DFT results

- Al24 O40 Zn3 (Cm): HSE calculated band gap 0.00 eV
- Ca1 P2 Si1 (I-42d): r²SCAN+rVV10 cell volume per atom 21.3 Å3/atom
- Bi5 Cu4 S10 (C2/m): GGA-PBEsol calculated band gap 0.00 eV
- CaV13O18 (P1): Meep, on r²SCAN+U with the gap of HSE06 polarization extinction ratio (PER) of the wire grid at 193 nm 12.6 dB, wire-grid transmittance T at λ = 193 nm 49 %
- B2 C1 Th1 (P6/mmm), nonmagnetic calculation: r²SCAN formation energy per atom -0.53 eV per atom
- Mg3ZnO4 (Pm-3m): r²SCAN static εr 12.2
- Hf2CuGe4 (Cmcm), (021) surface: LDA surface energy 1.78 J/m²
- Ba3Ta2O8 (R-3m): r²SCAN formation energy per atom -3.23 eV per atom
- Hf1 Ni2 Si3 (I4/mmm): r²SCAN mass density 7.65 g/cm^3, energy above the lowest-energy combination of other phases -4 meV/atom, cohesion energy 5.61 eV per atom, density of states at the Fermi energy 0.30 per eV per atom
- ZnIn2Te4 (I-4): r²SCAN+rVV10 a-axis lattice thermal conductivity at 300 K (r2SCAN, phonon BTE) 3.60 W/m·K, κ_lat,b (300 K, BTE, r2SCAN) 3.60 W/m·K, c-axis lattice thermal conductivity at 300 K from the Boltzmann transport equation with r2SCAN 3.37 W/m·K, phonon mean free path at which the normalized cumulative κL reaches 0.5 (BTE with r2SCAN, T = 300 K) 67.5 nm, isotopically pure average lattice thermal conductivity at 300 K (r2SCAN, BTE) 3.58 W/m·K, 4-phonon to total scattering rate ratio for heat-carrying modes (phonon BTE, r2SCAN, 300 K) 9.9 % [expt.: thermal conductivity = 2.1 W/(m K) (300 K)]
- BaAl2O4 (barium aluminate) (P63), (11-20) surface plane: r²SCAN surface energy 1.37 J/m²
- La2 Sr1 Te4 (I-42d): AMSET (on HSE06's bands) photodiode electron mobility μn 45.7 cm²/Vs, mobility μp of holes in the photodiode material 36.2 cm²/Vs